DFT results

At the r²SCAN+rVV10 level, F4 S1 W1 [I4mm] shows a ρ of 4.57 g/cm³, an energy relative to the most stable decomposition products of 99 meV atom⁻¹ and a cohesive energy of 4.82 eV atom⁻¹.
At the r²SCAN+rVV10 level, Ge2 Se3 Sr1 [Cm] shows a calculated bandgap of 1.1 eV.
At the DFT (r2SCAN) level, sodium tetratellurite (Na2Te4O9) [P-1] shows an atomic volume of 16 Å3/atom. In experiments on Na2Te4O9 (Pccn), the volume is 15.48 Å³/atom (298 K, diffraction).
According to HSE06+D3, rock-salt SrS [Fm-3m] has an atomic volume of 26 Å3/atom. Experimentally, it has a volume of 27.26 Å³/atom (diffraction).
According to DFT-PBEsol, B1 Cr1 Mo1 [Fmmm] (wavelength: 250, thickness: 10) has a b* of 1, a CIE 1976 a,b chroma of 2, a fraction of incident solar radiation absorbed by a flat surface of 38 %, a T_vis (daylight, 10 nm thick film) of 16 %, a width of the photon-energy range with indefinite permittivity of 0.00 eV and an absolute reflectance anisotropy between polarizations at 250 nm of 4 points.
At the HSE06+D3 level, indium telluride chloride (InTeCl) [P3m1] shows an atomic volume of 34 Å3/atom.
According to a learned potential, at 300 K with vibrations, on a structure that the potential relaxed and DFT didn't, Pd1 Sn1 Y1 [F-43m] has a volume at 300 K from a machine-learned potential including vibrational effects of 23.73 Å3/atom.
According to hybrid DFT (HSE06), As2 Ca1 Ga2 [R-3m] has a net magnetic moment μ of 0.0 μB per atom.
At the vdW-DF-cx level, As1 Br1 K6 O1 [F-43m] shows a formation energy of -0.9 eV atom⁻¹.
According to r²SCAN+rVV10, CaGaAlAs2 [P63mc] has a net magnetic moment μ of 0.0 μB per atom.
According to r²SCAN with independent particles and G0W0's gap, Ga1 I1 O3 Ti1 [R-3] has an IPA optical dielectric constant of 3.36.
At the DFT (r2SCAN) level, B1 Be1 La1 [P-6m2] shows a ρ of 5.31 g/cm³ and a density of states at the Fermi level of 0.75 per eV per atom.